Computed values

| Compound | Symmetry | System | Theory | Remark | Result | measured |
|---|---|---|---|---|---|---|
| Ge2Si4Sn | No. 44 | - | DFT-r2SCAN | - | calculated largest gap near EF 0.227 eV; calculated highest occupied to lowest unoccupied eigenvalue gap 0.227 eV | - |
| BaNa2Se4Si(100) slab | No. 121 | film 7.4 angstroms in thickness | DFT-HSE06 | - | electron affinity 3.25 eV | - |
| GePrTi | No. 129 | - | mBEEF | - | density of states N(E) averaged over approximately EF ± 0.2 eV 1.118 states/eV per atom; spin polarisation in the vicinity of the Fermi level 59.57 %; largest single-site spin moment (m_max) 2.365 Bohr magnetons | - |
| CuSeY2(100) slab | No. 63 | film 7.7 angstroms in thickness | DFT-r2SCAN | - | WF 2.83 eV | - |
| C2Se2Ti3Zr | No. 156 | - | r²SCAN+D3(BJ) | - | E_form -1.31 eV atom⁻¹ | - |
| Ba2SrIn2As4 | P-1 | neutral Sr vacancy, 36-atom cell | DFT-HSE06 | - | calculated largest gap near EF 0.686 eV; calculated highest occupied to lowest unoccupied eigenvalue gap 0.000 eV | - |
| triclinic niobium trisulfide | - | substitutional manganese on the niobium site (Mn_Nb) (site 2 of 2), 1/8 substitution | HSE12 | - | calculated largest gap near EF 0.730 eV; calculated highest occupied to lowest unoccupied eigenvalue gap 0.730 eV; total spin moment ms of the cell 4 Bohr magnetons; largest single-site spin moment (m_max) 4.110 Bohr magnetons | undoped NbS3 (P-1): band gap = 1.0 eV (photoconduction edge) |
| ISi2Te2 | No. 2 | two-dimensional crystal, 4 ML | HSE06+D3 | - | cleaving energy 0.15 J/m2 | - |
| Co5Rh4(110) slab | No. 139 | film 10.8 angstroms in thickness | rMS-RPBEl | - | WF 4.62 eV | - |
| Ag2Pd5Zr | No. 139 | neutral silver antisite on the zirconium site (Ag_Zr), 32 atoms/cell | DFT-HSE06 | - | density of states N(E) averaged over approximately EF ± 0.4 eV 0.209 states/eV per atom | - |
| RuAl2 | I4/mmm | - | WC | doubtful: it includes the strain energy of another functional's geometry | E_form -0.66 eV atom⁻¹ | - |
| AlRh2Ta | - | slab model of the (110) surface, ~10 Å thick | DFT-PBEsol | - | density of states N(E) averaged over approximately EF ± 0.2 eV 0.684 states/eV per atom | - |
| InRhY(10-10) slab | No. 189 | film 19.2 angstroms in thickness | vdW-DF3-opt1 | - | WF 3.48 eV | - |
| MgCdHg2S4 | I-42m | - | DFT-HSE06 | - | calculated largest gap near EF 1.749 eV; calculated highest occupied to lowest unoccupied eigenvalue gap 1.749 eV | - |
| Mg2ScSn3(010) slab | No. 65 | film 21.4 angstroms in thickness | BEEF-vdW | - | surface formation energy 0.50 J/m2 | - |
| Al5As8BGa2 | No. 42 | neutral gallium vacancy (V_Ga), 32 atoms/cell | DFT-HSE06 | - | calculated largest gap near EF 1.342 eV; calculated highest occupied to lowest unoccupied eigenvalue gap 0.000 eV | - |
| inverse trirutile Cr2O6Te(001) slab | - | film 13.7 angstroms in thickness | r²SCAN+rVV10 | - | valence band maximum below the vacuum level 7.24 eV | - |
| NbNi6V | No. 25 | - | DFT-r2SCAN | - | volume per atom 11.5 Å³ per atom | - |
| vacancy-ordered double perovskite rubidium hafnium chloride(111) slab | No. 225 | film 5.8 angstroms in thickness | r²SCAN+rVV10 | - | electron affinity 2.53 eV | - |
| CaTa2O6 (calcium metatantalate) | No. 12 | - | mBEEF | - | calculated Eg^dir 4.631 eV | - |
| GeSn | No. 187 | - | r²SCAN0 | doubtful | calculated largest gap near EF 0.631 eV; calculated highest occupied to lowest unoccupied eigenvalue gap 0.631 eV | - |
| ST12 germanium(100) slab | - | slab thickness 8.9 Å, H-passivated | DFT-HSE06 | - | calculated Eg^dir 1.700 eV | - |
| ScSnTe | P4/nmm | - | DFT (LDA) | - | volume per atom 23.5 Å³ per atom | - |
| AlAs5Ga6Sb2 | No. 1 | substitutional silicon on the antimony site (Si_Sb) (next to 3 Al and 1 Ga), 1/6 substitution | optB88-vdW | - | calculated highest occupied to lowest unoccupied eigenvalue gap 0.000 eV | - |